When ScSeF [C2/m, no. 12] (+1.5% isotropic strain within the (001) plane) is calculated with evGW@r²SCAN, the calculated smallest direct gap is 4.146 eV.
As measured, unstrained MnCo2Si (full-Heusler, Fm-3m) has a band gap of 0 eV (metallic, no gap). We ran v2-sregTM on Heusler MnCo2Si [Fm-3m] (+4.5% biaxial strain in the (110) plane, other dimensions held) and found that its calculated band gap is 0.00 eV.
We ran PBEsol on LiCuZn2 [Immm] and found that its calculated band gap is 0.00 eV.
We ran PET-OMat-S (machine-learned potential) on SrRuIrGa2 [I-4m2, no. 119] and found that its volume is 19.7 Å³ per atom.
When Na2Pd3O4 [Immm, no. 71] (+2% strain along [001], no Poisson relaxation) is calculated with r2SCAN, the lowest optical phonon at the zone centre (negative if imaginary) is 73.84 cm⁻¹.
We ran PBEsol on MgSbSe2Br [C2/m, no. 12] (remark: without LO-TO splitting) and found that its highest zone-center phonon is 288 cm⁻¹.
We ran PBEsol on scandium vanadate [Cmcm, no. 63] and found that its formation energy is -2.95 eV per atom.
When Rh3Zn2In [P4/mmm] is calculated with PET-OMat-S (machine-learned potential), the bulk modulus is 158 GPa.
Experimentally, Sn (I41/amd) has a volume of 27.06 Å³/atom (298 K, diffraction). When β-tin is calculated with r2SCAN, the volume is 27.6 Å³ per atom.
When CaZnPb2As4 [I-4, no. 82] is calculated with HSE06, the calculated band gap is 0.21 eV.
We ran TASK on InAl3SbAs3 [Pm, no. 6] and found that its calculated smallest direct gap is 1.710 eV.
We ran r²SCAN+rVV10 on antiperovskite Mn3PtN [Pm-3m, no. 221] (remark: not the ground state) and found that its density of states within about 0.2 eV of the Fermi level is 0.448 states/eV per atom, its spin polarisation near the Fermi level is -36.32 % and its largest spin moment on one atom is 3.372 μB.
When cubic double perovskite barium magnesium tungstate is calculated with LDA, the formation energy is -3.13 eV per atom.
We ran r2SCAN on Eu2CdBi2 [Cmc2_1, no. 36] and found that its magnetic moment is 2.80 μB per atom.
When AgZrSe2 [P-3m1] is calculated with r2SCAN, the resistivity times mean free path, ρλ (in the basal plane) is 13.06 10⁻¹⁶ Ω m² and the resistivity times mean free path, ρλ (along c) is 108.4 10⁻¹⁶ Ω m².
We ran HSE06 on Re3Sn [Pm-3n, no. 223] and found that its calculated band gap is 0.00 eV.
In experiments on PbO2 (P42/mnm), the volume is 13.88 Å³/atom (diffraction). When PbO2 [Pnma] is calculated with HSE06, the volume is 13.1 Å³ per atom.
We ran PBEsol on Co2In2Ge [P-3m1, no. 164] and found that its lowest optical phonon at the zone centre (negative if imaginary) is 135.1 cm⁻¹.
We ran PET-OMAD-S (machine-learned potential) on Ga5Sb3Se3 [Pmm2] and found that its bulk modulus is 32 GPa.
We ran r2SCAN on ordered MgS0.2Te0.8 [R3m, no. 160] (remark: without LO-TO splitting) and found that its highest zone-center phonon is 367 cm⁻¹.
When BaBi2ZrO6 [R-3, no. 148] is calculated with DD-RSH-CAM, the calculated smallest direct gap is 5.027 eV.
We ran PBEsol+U on Fr2MnI6 [Fm-3m, no. 225] and found that its magnetic moment is 0.35 μB per atom.
When Ca6Te2Se3 [C2/m, no. 12] is calculated with r2SCAN (remark: without LO-TO splitting), the highest zone-center phonon is 236 cm⁻¹.
When CaBi2SO3 [Cm, no. 8] is calculated with r2SCAN (remark: doubtful: the cell and its end members may not have kept one structure), the energy of mixing from CaBi2O4 and CaBi2S4 in the C2/m structure is 53.68 meV/atom.